Calculated properties

Within PBE, K6BiAs (P4/mmm) is found to have an elastic stiffness coefficient c33 of 15.81 GPa, an elastic stiffness coefficient c44 of 11.89 GPa, a Voigt-Reuss-Hill Poisson ratio ν_VRH of 0.285, a longitudinal acoustic velocity (polycrystalline average) of 2.730 km/s, a S-wave velocity of the polycrystalline material of 1.497 km/s and a θD^el of 147.8 K.

Within PBE, YIn2N3 (P-3m1) is found to have an elastic stiffness coefficient c33 of 292.5 GPa, an elastic stiffness coefficient c44 of 70.95 GPa, a Voigt-Reuss-Hill Poisson ratio ν_VRH of 0.271, a longitudinal acoustic velocity (polycrystalline average) of 6.051 km/s, a S-wave velocity of the polycrystalline material of 3.391 km/s and a θD^el of 470.8 K.

Y2InN3 (P-3m1) was studied in LDA, where its elastic stiffness coefficient c33 equals 328.8 GPa, its elastic stiffness coefficient c44 equals 87.31 GPa, its Voigt-Reuss-Hill Poisson ratio ν_VRH equals 0.267, its longitudinal acoustic velocity (polycrystalline average) equals 6.786 km/s, its S-wave velocity of the polycrystalline material equals 3.824 km/s and its θD^el equals 534.9 K.

Within r2SCAN, NbSiC2 (P6_3mc) is found to have an elastic stiffness coefficient c33 of 336.4 GPa and an elastic stiffness coefficient c44 of 73.09 GPa.

2H-WSe2 (P6_3/mmc) was studied in r²SCAN+rVV10, where its elastic stiffness coefficient c33 equals 48.27 GPa, its elastic stiffness coefficient c44 equals 15.87 GPa and its Voigt-Reuss-Hill Poisson ratio ν_VRH equals 0.208. As measured, WSe2 (2H, P63/mmc) has a C33 of 52.1 GPa (few layers, 300 K, Raman spectroscopy with linear chain analysis) and a C44 of 18.6 GPa (few layers, 300 K, Raman spectroscopy with linear chain analysis).

Within PBEsol, ordered ScGa0.5Al0.5O3 (R3) is found to have an elastic stiffness coefficient c33 of 302.1 GPa, an elastic stiffness coefficient c44 of 89.79 GPa, a Voigt-Reuss-Hill Poisson ratio ν_VRH of 0.300, a longitudinal acoustic velocity (polycrystalline average) of 8.530 km/s, a S-wave velocity of the polycrystalline material of 4.562 km/s and a θD^el of 696.9 K.

1T-TaSe2 was studied in rVV10, where its elastic stiffness coefficient c33 equals 52.49 GPa and its elastic stiffness coefficient c44 equals 13.99 GPa.

ordered In0.25Ga0.75As (P3m1) was studied in r2SCAN, where its elastic stiffness coefficient c33 equals 152.4 GPa, its elastic stiffness coefficient c44 equals 32.76 GPa, its Voigt-Reuss-Hill Poisson ratio ν_VRH equals 0.249, its empirical-model Hv equals 6.081 GPa, its longitudinal acoustic velocity (polycrystalline average) equals 4.743 km/s and its S-wave velocity of the polycrystalline material equals 2.741 km/s.

ordered Mg0.5Zn0.5O (P3m1) was studied in LDA, where its elastic stiffness coefficient c33 equals 185.0 GPa, its elastic stiffness coefficient c44 equals 44.61 GPa, its Voigt-Reuss-Hill Poisson ratio ν_VRH equals 0.361, its longitudinal acoustic velocity (polycrystalline average) equals 6.825 km/s, its S-wave velocity of the polycrystalline material equals 3.186 km/s and its θD^el equals 473.7 K.

ordered Si0.5Ge0.5 (P-3m1) was studied in PBEsol, where its elastic stiffness coefficient c33 equals 181.0 GPa, its elastic stiffness coefficient c44 equals 46.47 GPa, its Voigt-Reuss-Hill Poisson ratio ν_VRH equals 0.223, its empirical-model Hv equals 8.413 GPa, its longitudinal acoustic velocity (polycrystalline average) equals 6.327 km/s and its S-wave velocity of the polycrystalline material equals 3.778 km/s.

PbSi3C2Ge2 (P3m1) was studied in GFN1-xTB (tight binding), where its elastic stiffness coefficient c33 equals 139.1 GPa and its elastic stiffness coefficient c44 equals 7.29 GPa.

WZ AlAs was studied in PBEsol, where its elastic stiffness coefficient c33 equals 146.8 GPa, its elastic stiffness coefficient c44 equals 30.96 GPa, its Voigt-Reuss-Hill Poisson ratio ν_VRH equals 0.277, its empirical-model Hv equals 5.738 GPa, its longitudinal acoustic velocity (polycrystalline average) equals 5.772 km/s and its S-wave velocity of the polycrystalline material equals 3.208 km/s. Measurements on AlAs (F-43m) find a Poisson's ratio of 0.27 and a longitudinal speed of sound of 5.7 km/s (approximate, derived from GaAs/AlAs superlattice line frequencies with elastic model, along growth axis, Raman folded acoustic phonons). Measurements on AlAs (sphalerite, F-43m) find a microindentation hardness of 5 GPa (50 g load).

wurtzite ZnSe (P63mc) was studied in PBEsol, where its elastic stiffness coefficient c33 equals 124.7 GPa, its elastic stiffness coefficient c44 equals 23.48 GPa, its Voigt-Reuss-Hill Poisson ratio ν_VRH equals 0.311, its longitudinal acoustic velocity (polycrystalline average) equals 4.381 km/s, its S-wave velocity of the polycrystalline material equals 2.293 km/s and its θD^el equals 271.0 K. When ZnSe (F-43m) is measured, the Poisson's ratio is 0.28 (polycrystal, CVD), the longitudinal speed of sound is 4.58 km/s, the transverse speed of sound is 2.46 km/s and the Debye temperature is 271 K (calorimetric, extrapolated to 0 K).

CdS (P6_3mc) (same cell size and shape as CdSe) was studied in r2SCAN, where its elastic stiffness coefficient c33 equals 64.72 GPa, its elastic stiffness coefficient c44 equals 17.22 GPa, its Voigt-Reuss-Hill Poisson ratio ν_VRH equals 0.253, its longitudinal acoustic velocity (polycrystalline average) equals 3.744 km/s, its S-wave velocity of the polycrystalline material equals 2.154 km/s and its θD^el equals 231.8 K. When unstrained CdS (P63mc) is measured, the C33 is 94.4 GPa, the longitudinal speed of sound is 4.5 km/s (300 K) and the Debye temperature is 219 K. When unstrained CdS (hexagonal, P63mc) is measured, the C44 is 15.04 GPa (single crystal, constant electric field) and the Poisson's ratio is 0.38 (293 K, polycrystal average from single-crystal data). When unstrained CdS (wurtzite, P63mc) is measured, the transverse speed of sound is 1.84 km/s.

Within LDA, ordered Sc0.5Ga0.5N (P3m1) (same cell size and shape as InGaN2) is found to have an elastic stiffness coefficient c33 of 226.4 GPa, an elastic stiffness coefficient c44 of 45.28 GPa, a Voigt-Reuss-Hill Poisson ratio ν_VRH of 0.308, a longitudinal acoustic velocity (polycrystalline average) of 7.022 km/s, a S-wave velocity of the polycrystalline material of 3.696 km/s and a θD^el of 522.4 K.

InAl2P3 (P3m1) was studied in r2SCAN, where its elastic stiffness coefficient c33 equals 164.3 GPa, its elastic stiffness coefficient c44 equals 39.26 GPa, its Voigt-Reuss-Hill Poisson ratio ν_VRH equals 0.270, its empirical-model Hv equals 6.800 GPa, its longitudinal acoustic velocity (polycrystalline average) equals 6.604 km/s and its S-wave velocity of the polycrystalline material equals 3.709 km/s.

Rb4PtPd (R-3m) (on the lattice of K4PtPd) was studied in PBEsol, where its elastic stiffness coefficient c33 equals 27.24 GPa, its elastic stiffness coefficient c44 equals 7.50 GPa, its Voigt-Reuss-Hill Poisson ratio ν_VRH equals 0.363, its longitudinal acoustic velocity (polycrystalline average) equals 2.430 km/s, its S-wave velocity of the polycrystalline material equals 1.125 km/s and its θD^el equals 114.2 K.

W2S3Se (P3m1) was studied in GFN1-xTB (tight binding), where its elastic stiffness coefficient c33 equals 83.99 GPa, its elastic stiffness coefficient c44 equals 13.99 GPa and its Voigt-Reuss-Hill Poisson ratio ν_VRH equals 0.242.

GaAl2As2Bi (P3m1) was studied in LDA, where its elastic stiffness coefficient c33 equals 126.1 GPa, its elastic stiffness coefficient c44 equals 30.63 GPa, its Voigt-Reuss-Hill Poisson ratio ν_VRH equals 0.263, its longitudinal acoustic velocity (polycrystalline average) equals 4.487 km/s, its S-wave velocity of the polycrystalline material equals 2.545 km/s and its θD^el equals 288.3 K.

LiBaBi (P-6m2) was studied in PBE, where its elastic stiffness coefficient c33 equals 54.42 GPa, its elastic stiffness coefficient c44 equals 13.63 GPa, its Voigt-Reuss-Hill Poisson ratio ν_VRH equals 0.217, its longitudinal acoustic velocity (polycrystalline average) equals 2.969 km/s, its S-wave velocity of the polycrystalline material equals 1.785 km/s and its θD^el equals 181.1 K.

Within PBE, CsScMo2O8 (P-3m1) is found to have an elastic stiffness coefficient c33 of 17.31 GPa, an elastic stiffness coefficient c44 of 11.77 GPa, a Voigt-Reuss-Hill Poisson ratio ν_VRH of 0.232, a longitudinal acoustic velocity (polycrystalline average) of 3.629 km/s, a S-wave velocity of the polycrystalline material of 2.143 km/s and a θD^el of 256.4 K.

Within PBE, In3PSb2 (P3m1) is found to have an elastic stiffness coefficient c33 of 80.94 GPa and an elastic stiffness coefficient c44 of 19.20 GPa.

Within r2SCAN, MgCdHgSe3 (P3m1) is found to have an elastic stiffness coefficient c33 of 79.12 GPa, an elastic stiffness coefficient c44 of 13.15 GPa, a Voigt-Reuss-Hill Poisson ratio ν_VRH of 0.364, a longitudinal acoustic velocity (polycrystalline average) of 3.541 km/s, a S-wave velocity of the polycrystalline material of 1.639 km/s and a θD^el of 180.4 K.

LiScS2 (R-3m) was studied in PBEsol, where its elastic stiffness coefficient c33 equals 92.58 GPa, its elastic stiffness coefficient c44 equals 30.95 GPa, its Voigt-Reuss-Hill Poisson ratio ν_VRH equals 0.226, its longitudinal acoustic velocity (polycrystalline average) equals 6.372 km/s, its S-wave velocity of the polycrystalline material equals 3.792 km/s and its θD^el equals 483.4 K.

TaC (P-62m) was studied in r2SCAN, where its elastic stiffness coefficient c33 equals 582.6 GPa and its elastic stiffness coefficient c44 equals 134.7 GPa.

Within r²SCAN+rVV10, ordered Ba0.5Ca0.5TiO3 (P4mm) is found to have an elastic stiffness coefficient c33 of 132.1 GPa, an elastic stiffness coefficient c44 of 16.06 GPa, a Voigt-Reuss-Hill Poisson ratio ν_VRH of 0.346, a longitudinal acoustic velocity (polycrystalline average) of 6.203 km/s, a S-wave velocity of the polycrystalline material of 3.013 km/s and a θD^el of 438.1 K.

Within GFN1-xTB (tight binding), NbSi5C6 (P3m1) is found to have an elastic stiffness coefficient c33 of 368.2 GPa, an elastic stiffness coefficient c44 of 72.92 GPa, a Voigt-Reuss-Hill Poisson ratio ν_VRH of 0.268, a longitudinal acoustic velocity (polycrystalline average) of 9.337 km/s, a S-wave velocity of the polycrystalline material of 5.255 km/s and a θD^el of 766.5 K.

Al2O3 (R-3) was studied in r²SCAN+rVV10, where its elastic stiffness coefficient c33 equals 371.7 GPa, its elastic stiffness coefficient c44 equals 103.7 GPa, its Voigt-Reuss-Hill Poisson ratio ν_VRH equals 0.227, its longitudinal acoustic velocity (polycrystalline average) equals 10.29 km/s, its S-wave velocity of the polycrystalline material equals 6.116 km/s and its θD^el equals 974.0 K. Experimentally, Al2O3 (R-3c) has a Poisson's ratio of 0.25 (engineering ceramic). Experimentally, Al2O3 (phase not stated) has a longitudinal speed of sound of 11.1 km/s, a transverse speed of sound of 6.41 km/s (298 K, zero-pressure intercept of fit to high-pressure data, sideband fluorescence) and a Debye temperature of 923 K (approximate).

Within optB88-vdW, ReSSe (P-3m1) is found to have an elastic stiffness coefficient c33 of 65.28 GPa, an elastic stiffness coefficient c44 of 15.41 GPa and a Voigt-Reuss-Hill Poisson ratio ν_VRH of 0.308.

Within PBEsol, Zr2HfCN2 (I4/mmm) is found to have an elastic stiffness coefficient c33 of 551.1 GPa, an elastic stiffness coefficient c44 of 154.4 GPa, a ħω_p (directional average) of 6.782 eV, an ab-plane unscreened plasma frequency of 7.204 eV, a c-axis Drude plasma frequency of 5.848 eV and a direction-averaged resistivity scaling figure of merit (ρ0λ) of 9.933 10⁻¹⁶ Ω m².

Ti3AlC2 (P63/mmc) was studied in r2SCAN, where its elastic stiffness coefficient c33 equals 319.8 GPa, its elastic stiffness coefficient c44 equals 130.2 GPa, its Voigt-Reuss-Hill Poisson ratio ν_VRH equals 0.177, its longitudinal acoustic velocity (polycrystalline average) equals 9.116 km/s, its S-wave velocity of the polycrystalline material equals 5.711 km/s and its θD^el equals 803.4 K. In the lab, Ti3AlC2 (P63/mmc) shows a Poisson's ratio of 0.2, a longitudinal speed of sound of 8880 m/s (312 MAX phase), a transverse speed of sound of 5440 m/s (312 MAX phase) and a Debye temperature of 765 K (312 MAX phase, calorimetric).

Within PBE, InGa2NAs2 (P3m1) is found to have an elastic stiffness coefficient c33 of 142.7 GPa, an elastic stiffness coefficient c44 of 29.24 GPa, a Voigt-Reuss-Hill Poisson ratio ν_VRH of 0.388 and an empirical-model Hv of 2.368 GPa.